Calculated properties

In experiments on unstrained Ta2O5 (rhombic), the density is 8.2 g/cm³. DFT-PBE predicts that tantalum pentoxide (space group Pmmn, #59) (under biaxial strain of -1% in the (010) plane) has a unit-cell edge length a of 3.831 Å, a unit-cell parameter b of 13.23 Å, a length of lattice vector c of 3.866 Å, a crystal density of 7.489 g/cc, a mean nearest-neighbor separation of 1.942 Å and a min. Ta–1NN distance of 1.916 Å.

In experiments on InP (F-43m), the shear modulus is 34.3 GPa (isotropic average of measured elastic constants) and the Young's modulus is 86 GPa. DFT-PBEsol predicts that rock-salt indium phosphide has an average DOS within approximately ±0.2 eV of the Fermi level of 0.525 states/eV per atom, a mean Fermi velocity ⟨v_F⟩ of 7.482 10⁵ m/s, a Voigt–Reuss–Hill shear modulus of 38.69 GPa, a Young's modulus E in the Hill approximation of 100.8 GPa and an energy relative to zinc blende of 178.5 meV atom⁻¹.

When unstrained TlCl (phase not stated) is measured, the hole mass is 0.58 m_e (longitudinal, polaron mass, 100 ellipsoid, at 5 K or lower, cyclotron resonance). DFT-PBEsol predicts that TlCl (space group Cmcm) (-0.5% biaxial strain in the (100) plane) has a harmonic mean of the directional hole effective masses of 0.453 mₑ, an energy difference ΔE with respect to the unstrained lattice of 0.184 meV atom⁻¹ and a ⟨σ_∥⟩ (tension positive) of -0.158 GPa.

DFT-PBEsol predicts that NiCo₅Ti₄ (space group P4/mmm, #123) (remark: doubtful) has a magnetic moment of 0.36 μ_B/atom.

In the lab, In4Ba5S7Te4 (Imm2) shows a volume of 31.43 Å³/atom (293 K, diffraction). DFT-PBEsol gives In₄Ba₅S₇Te₄ (space group Imm2, #44) a mean atomic volume of 30.7 Å³/atom.

DFT-r2SCAN predicts that ZrSnO₃ (space group P4mm, #99) has a m_e* of 0.34 mₑ.

DFT-PBE gives HfSnO₄ (space group Cmmm, #65) (remark: without LO-TO splitting) a maximum zone-center phonon frequency (no LO-TO splitting) of 738 1/cm.

PET-OMat-S (machine-learned potential) predicts that ordered Si₁.₅Ge₀.₅C (space group Cm, #8) has a formation energy of 0.14 eV/atom.

DFT (LDA) predicts that PtZrS₄ (space group P2/m, #10) (under biaxial strain of -3% in the (100) plane) has a mean atomic volume of 18.1 Å³/atom.

rev-vdW-DF2 gives Sn₃CdO₄ (space group P4mm, #99) (at the lattice parameters of MgSn₃O₄) an elastic stiffness coefficient c11 of 70.98 GPa, an elastic stiffness coefficient c12 of 80.11 GPa, an elastic stiffness coefficient c13 of 12.13 GPa, an elastic stiffness coefficient c33 of 24.31 GPa and an elastic stiffness coefficient c44 of -67.29 GPa.

r²SCAN+SOC predicts that Sn3Sb5 (space group P4mm) (remark: doubtful: it includes the strain energy of another functional's geometry) has a formation energy of 0.03 eV/atom.

SCAN gives Al₈P₂As₃Sb₃ (space group P3m1, #156) a computed band-gap energy of 0.52 eV.